WC run on NbS (F-43m) finished: volume = 20.2 Å^3/atom; vs observed: NbS (P-6m2): volume = 15.55 Å³/atom (diffraction)
PBE run on Cd3ZnPbSeTe4 (C222, no. 21) (remark: doubtful: the gap is so narrow that the bands may be inverted) finished: average electron effective mass = 0.21 mₑ